Computed values

Task: estimate the r²SCAN result for Pt$_{7}$Ge in Fm$\bar{3}$m, no. 225 (uniaxially strained by +1% along [110]).
Answer: volume per atom 15 Å³ per atom

Task: estimate the GGA-PBEsol result for In3GaAs3Sb in Cm.
Answer: volume per atom 28 Å³ per atom

Task: estimate the r²SCAN+rVV10 result for InBi (indium bismuthide) in P4/nmm, no. 129 (uniaxially strained by -1% along [110]) (remark: doubtful: the k-mesh, or the interpolation on it, may be too coarse).
Answer: electronic density of states near the Fermi level (within about 0.2 eV) 0.230 states/eV per atom and mean Fermi speed 6.128 10⁵ m/s

Q: What does HSE06 give for Fr2PdH4 in I4/mmm?
A: The volume per atom is 27 Å³ per atom.

Q: What does r²SCAN give for RhIrV$_{3}$ in Cmcm, no. 63?
A: The ΔE$_{f}$ is -0.3 eV per atom.

Task: estimate the HSEsol result for CH$_{5}$NSe$_{2}$ in Pc, no. 7 (under an applied pressure of 4 GPa).
Answer: calculated bandgap 1.4 eV

Q: What does HSE06 give for CdSiN$_{2}$ in I$\bar{4}$2d, no. 122?
A: The calculated minimum direct band gap is 3.670 eV and the reciprocal of the direction-averaged inverse hole effective mass is 0.974 mₑ.

Q: What does r²SCAN give for Ni$_{2}$CoWGe$_{2}$ in P4mm, no. 99?
A: The electronic density of states near the Fermi level (within about 0.2 eV) is 0.474 states/eV per atom, the electron spin polarization in an energy window around E$_{F}$ is -43.31 % and the largest local magnetic moment (spin contribution) is 1.858 μ_B.

Task: estimate the r²SCAN result for CoAgAu5 in R3m (spins alternating (11-20) planes).
Answer: volume per atom 17 Å³ per atom

Q: What does GGA-PBEsol give for ZrHfBa$_{2}$F$_{12}$ in C222, no. 21 (+1.5% isotropic strain within the (100) plane) (remark: doubtful)?
A: The CBM effective mass is 8.00 mₑ.

Task: estimate the HSE06 result for Ag$_{3}$Co$_{6}$Ru in P3m1, no. 156 (under uniaxial strain of +3.6% in the [1$\bar{1}$00] direction, other dimensions fixed) (remark: doubtful).
Answer: elastic strain energy 9.564 meV/atom and uniaxial stress (tension positive) 5.703 GPa

Q: What does r²SCAN+D3(BJ) give for S$_{2}$As$_{2}$O$_{9}$ in P2$_{1}$/c, no. 14 (under an applied pressure of 0.5 GPa)?
A: The volume per atom is 13 Å³ per atom.
Experimentally, S2As2O9 (P21/c) at ambient pressure has a volume of 14.13 Å³/atom (diffraction).